DFT results

formula	symmetry	system	observed	functional	remark	result
AgCd2FeTe4	Cm, no. 8	+3% biaxial strain in the (001) plane, other dimensions held	-	SevenNet-l3i5 (machine-learned potential)	-	energy relative to the unstrained structure 11.84 meV atom⁻¹; ⟨σ∥⟩ (tension positive) 1.822 GPa
Co3Sn2S2	R-3m	spins ferromagnetic	Co3Sn2S2 (R-3m): volume = 15.54 Å³/atom (diffraction)	DFT (PBEsol)	-	volume 15.0 Å³/atom
Mo2TiSe6	P-3m1	-	-	optB88-vdW	-	DOS within ~0.2 eV of EF 0.440 states/eV per atom
stannite-type Cu2HgSiTe4	-	-	a = 6.092, c = 11.831 Å (stannite, 300 K), density = 6.5416 g/cm³ (tetragonal, calculated from X-ray cell)	DFT (r2SCAN)	-	unit-cell edge length a 6.152 Å; c-axis lattice parameter 11.85 Å; D_calc 6.416 g/cc; mean nearest-neighbour distance 2.597 Å
Ta2O5	Pmmn	+1% biaxial strain in the (100) plane	-	DFT (PBE)	doubtful	hole effective mass mh* harmonically averaged over directions 2.243 m0
InGa3N4	Cm	-0.5% biaxial strain in the (100) plane	InGa3N4 (alloy, P63mc): band gap = 2.55 eV (film, 105 nm, 295 K, optical transmission)	HSE06@PBE	-	theoretical min. direct gap 1.965 eV
moschelite (mercury(I) iodide)	I4/mmm, no. 139	+1.5% uniaxial strain along [100]	-	rev-vdW-DF2	-	effective mass of electrons 0.18 m0
Cd4Hg2SSe5	P3m1, no. 156	+1.6% biaxial strain in the (11-20) plane, other dimensions held	-	Stillinger-Weber (force field)	-	energy relative to the unstrained structure 5.567 meV atom⁻¹; ⟨σ∥⟩ (tension positive) 1.968 GPa
indium (In)	Pm-3m, no. 221	-	-	PBEsol+D3(BJ)	-	DOS within ~0.2 eV of EF 0.497 states/eV per atom; average Fermi velocity 13.91 10⁵ m/s; elastic constant C11 119.9 GPa; elastic constant C12 13.47 GPa; elastic constant C44 -6.99 GPa
La3YO6	Cm	+1% biaxial strain in the (001) plane	-	DFT (PBEsol)	-	energy relative to the unstrained structure 2.076 meV atom⁻¹; ⟨σ∥⟩ (tension positive) 2.358 GPa
MgNi2O3	P-3m1	-1% biaxial strain in the (0001) plane	-	DFT (PBEsol)	doubtful	theoretical energy gap 0.27 eV
Ag12Sn3Sb	Pmm2, no. 25	-	-	DFT (r2SCAN)	-	volume 19.0 Å³/atom
ordered GaSe0.75S0.25	P3m1, no. 156	-	-	PET-MAD-S 1.6+D3(BJ) (machine-learned potential)	-	elastic constant C44 10.40 GPa
VMoS4	-	ultrathin sheet, on the lattice of NbMoS4	-	DFT-LDA	-	WF 6.20 eV
PtReSe4	P3m1, no. 156	at 1.5 GPa	-	rev-vdW-DF2	-	magnetic moment 0.15 μB/atom
SnGa4Se7	Pc, no. 7	+0.5% uniaxial strain along [001]	unstrained SnGa4Se7 (Pc): volume = 26.25 Å³/atom (293 K, diffraction)	PET-OMAD-S (machine-learned potential)	-	volume 26.3 Å³/atom
ZrTi2N3	P-3m1, no. 164	P-3m1 order with 17% unlike pairs	-	vdW-DF-cx	-	enthalpy of formation -2.20 eV atom⁻¹
Co2NiSi6	P-3m1, no. 164	+2.4% biaxial strain in the (11-20) plane	-	DFT (PBEsol)	-	DOS within ~0.2 eV of EF 0.253 states/eV per atom
LaLiH2F2	R3m, no. 160	at 8 GPa	-	PBE0@PBE	-	theoretical min. direct gap 4.606 eV
NbMoSe4	P-6m2, no. 187	-	-	GFN1-xTB (tight binding)	doubtful: it relaxed to a cell whose proportions differ from the given one's by over 8%	volume 18.8 Å³/atom
Ru3IrO8	C2/m, no. 12	+0.75% biaxial strain in the (001) plane	-	DFT (r2SCAN)	-	volume 10.5 Å³/atom
Na2NiGeO4	P-3m1, no. 164	-	-	DFT (PBEsol)	-	unit-cell edge length a 3.037 Å; c-axis lattice parameter 12.67 Å; D_calc 3.959 g/cc; mean nearest-neighbour distance 2.029 Å
niobium metal (Nb)	-	-	volume = 17.98 Å³/atom (diffraction)	DFT (PBE)	-	volume 18.2 Å³/atom
ordered K0.5Na0.5F	R-3m, no. 166	+6.75% shear strain between [11-20] and [0001]	-	DFT (PBE)	-	energy relative to the unstrained structure 5.089 meV atom⁻¹; σ_shear 1.619 GPa
Ru2RhAl3	P-3m1, no. 164	-	-	DFT (PBE)	-	D_calc 7.912 g/cc; mean nearest-neighbour distance 2.594 Å; unit-cell edge length a 4.243 Å; c-axis lattice parameter 5.196 Å; average nearest-neighbor distance at the 8-coordinate Rh site 2.601 Å
Cs2LiMnC6N6	Fm-3m, no. 225	-2% uniaxial strain along [110]	unstrained Cs2LiMnC6N6 (Fm-3m): volume = 18.96 Å³/atom (diffraction)	SevenNet-0 (machine-learned potential)	-	volume 19.5 Å³/atom
C	Fmmm	+2% uniaxial strain along [100], other dimensions held	-	rev-vdW-DF2	-	lowest zone-centre optic mode frequency (negative when imaginary) 855.4 1/cm
Si2SeCTe5	P3m1, no. 156	at 2 GPa	-	rev-vdW-DF2	-	unit-cell edge length a 3.908 Å; c-axis lattice parameter 16.01 Å; D_calc 6.160 g/cc; mean nearest-neighbour distance 2.707 Å
Ga4Al3As7	R3m	R3m order with 43% unlike pairs	-	DFT (PBEsol)	-	enthalpy of formation -0.36 eV atom⁻¹
cubic perovskite SrNbO3	-	-0.75% biaxial strain in the (001) plane	unstrained SrNbO3 (Pnma): volume = 13.07 Å³/atom (diffraction)	DFT (PBE)	-	volume 13.2 Å³/atom
Pb2SSe	R-3m	-	-	rSCAN	-	volume 27.8 Å³/atom
TiReS2Se2	-	ultrathin sheet	-	DFT (PBEsol)	-	mean nearest-neighbour distance 2.411 Å; thickness excluding van der Waals radii 3.195 Å; unit-cell edge length a 3.224 Å; b 5.672 Å; average nearest-neighbor distance at the 6-coordinate Ti site 2.467 Å